DFT results

* Ca2GeSi (Amm2, No. 38): SCAN formation energy -0.64 eV per atom
* AlGa (Cm): r²SCAN+SOC density of states within about 0.4 eV of the Fermi level 0.191 states/eV per atom
* Sr2MnZnO2S2 (Cm): PBEsol+DMFT largest lasting moment of a d shell in the paramagnet 4.767 μB, largest instantaneous moment of a d shell 4.792 μB
* Be3ZnS2Se2 (R3m, No. 160): B1WC computed smallest direct gap 3.737 eV
* NiMoO3 (R-3, No. 148), (0001) biaxial strain, ε∥ = +2%, ε⊥ = 0: r2SCAN meta-GGA lowest optical phonon at the zone centre (negative if imaginary) -280.9 cm⁻¹
* GaAsO3 (R3m): r2SCAN meta-GGA mean electron effective mass 0.37 electron masses
* AuAlS2 (P2/c, No. 13), ε = +2.25% along [001], all other strain components zero: r2SCAN meta-GGA (remark: without LO-TO splitting) highest zone-center phonon frequency 428 cm⁻¹
* ZrIr2In (Fm-3m, No. 225): PET-OMAD-S (machine-learned potential) volume 16.9 Å³ per atom
* ZnO (R3m, No. 160), +4.5% axial strain in the [0001] direction: DD-PBE0 computed band gap 2.13 eV [observed: unstrained ZnO (P63mc): band gap 3.2 eV (bulk)]
* CoNi3Mn2 (P3m1, No. 156): DFT-LDA net magnetic moment 0.57 μB per atom
* Y2ZnAl (P4/mmm): HSE12s bulk modulus 63 GPa
* CsLaTe2O8 (P-3m1): r2SCAN meta-GGA volume 23.1 Å³ per atom
* CaMn2P2 (P-3m1, No. 164), +0.75% axial strain in the [0001] direction: r2SCAN meta-GGA lattice constant a 3.878 Å, lattice constant c 6.859 Å, density 3.938 g/cm³, mean distance to the nearest neighbour 2.464 Å, shortest distance from Mn to its first shell of neighbours 2.347 Å, longest distance from Mn to its first shell of neighbours 2.356 Å [observed: unstrained CaMn2P2 (trigonal CaAl2Si2-type, P-3m1): a = 4.101, c = 6.856 Å (single crystal, 300 K, single-crystal XRD)]
* Ba4Sr2Te3S3 (Cm): DFT (PBEsol) computed band gap 1.53 eV
* Cs2N3I (P4/mbm, No. 127): SevenNet-l3i5 (machine-learned potential) bulk modulus 14 GPa
* Sn3S5Te (P31m, No. 157): DFT-LDA formation energy -0.44 eV per atom
* 2H-WSe2 (P63/mmc), +2.25% biaxial strain in the (0001) plane: rev-vdW-DF2 lowest optical phonon at the zone centre (negative if imaginary) 21.89 cm⁻¹
* Li2H6SO3 (Amm2, No. 38): HSE06+D3 volume 8.9 Å³ per atom
* CsK2AsO4 (I-42m, No. 121): DFT (PBEsol) lowest optical phonon at the zone centre (negative if imaginary) 38.99 cm⁻¹, mean electronic relative permittivity 2.721, long-wavelength refractive index (mean over directions) 1.650, birefringence (extraordinary less ordinary index) 0.000
* Ni2Ga2Sn (P-3m1, No. 164): HSE06 hybrid DFT volume 15.2 Å³ per atom
* half-Heusler LiAlSn: MS2 (remark: doubtful: the gap is so narrow that the bands may be inverted) mean electron effective mass 0.28 electron masses
* GaP (P63/mmc), at 2 GPa: r²SCAN+rVV10 density of states within about 0.2 eV of the Fermi level 0.319 states/eV per atom, mean Fermi velocity 7.255 10⁵ m/s
* Cs2CaCd2Se4 (C2/m, No. 12): WC volume 31.2 Å³ per atom
* MoVC2 (P6_3/mmc, No. 194): r2SCAN meta-GGA volume 9.8 Å³ per atom